Simulation summary

Cu2Hg2SnO5 (P1) by r²SCAN+rVV10 -> maximum local moment m_max 0.59 μB, magnetization 0.00 T, abs((N_↑ − N_↓)/(N_↑ + N_↓)) at EF 0.00 %
SrMgH4 (Cmc21) by r²SCAN -> volumetric mass density 2.59 g/cc, decomposition energy (negative if stable) -6 meV per atom, cohesive energy of the solid 2.63 eV per atom
MnAlF₇ (Imma) by r²SCAN -> calculated minimum vertical gap between the valence and conduction bands 2.31 eV
RbBe2(BO3)F2 (R32) by r²SCAN -> mean atomic volume 12.5 Å³/atom; vs experimental value: volume 12.53 Å³/atom (293 K, diffraction)
SrInGaO₄ (P1̄) by r²SCAN -> mean atomic volume 14.0 Å³/atom
Ti₃Ru₂Os₂Sb₂ (R3̄m) by r²SCAN -> magnetic moment 0.00 μB per atom
Cr3Si-type trimolybdenum silicide by r²SCAN -> mean atomic volume 14.6 Å³/atom; vs experimental value: volume 14.64 Å³/atom (diffraction)
Fe₂GaVO₆ (R3) by r²SCAN+U -> magnetic moment 0.20 μB per atom